Calculated properties

orthorhombic Ag2 Ba1 Se4 Ti1 (space group #23) | DFT (PBE) (remark: doubtful: so small a gap may close between the k-points) | computed band gap: 0.0 eV
wurtzite gallium nitride(11-20) surface (space group #186), 14.3-Å-thick slab | PBE0@PBE | computed band gap: 3.8 eV [experimental value: bulk GaN (P63mc): band gap = 3.34 eV]
monoclinic Cd5 Hg1 S6 (space group #8) | DFT (PBE) | computed band gap: 0.7 eV
3R-molybdenum diselenide, two-dimensional crystal, 3-layer-thick film | PBE0@PBE | computed band gap: 2.0 eV [experimental value: MoSe2 (3-layer polytype, R3m): optical gap = 1.4 eV (nanostructure, 2 layers, 4 K, photoluminescence)]
trigonal N2 Ti1 W1(11-20) surface (space group #164), 8.6-Å-thick slab | RPBE | computed band gap: 0.0 eV
CdZn3S4, (11-20) film, about 8 Å thick (on the ordered crystal's own axes) | HSE06@PBE | computed band gap: 3.3 eV
low cristobalite (silica), (001)-oriented surface, 5.3-Å-thick slab | DFT (PBEsol) | computed band gap: 3.3 eV [experimental value: bulk SiO2 (quartz, P3121): band gap = 9.0 eV (approximate)]
cubic strontium (Sr) (space group #225), (001)-oriented surface, 15.0-Å-thick slab | r²SCAN+D3(BJ) | computed band gap: 0.0 eV [experimental value: bulk Sr (fcc, Fm-3m): band gap = 0 eV (a metal, no gap)]
Li2TaNbO6 (space group R3) | HSE06@PBE | computed band gap: 5.4 eV
monoclinic S6 Sn2 Zr1 (space group #12), two-dimensional crystal, 2-layer-thick film | HSE06@PBE | computed band gap: 1.9 eV
orthorhombic Mo1 N1 Ti1 (space group #74) | optB88-vdW | computed band gap: 0.0 eV
ordered Zr0.5Ti0.5O2, (001) thin film, approximately 8 Å in thickness, {001}-oriented with respect to the parent tetragonal axes | HSE06 hybrid DFT | computed band gap: 4.0 eV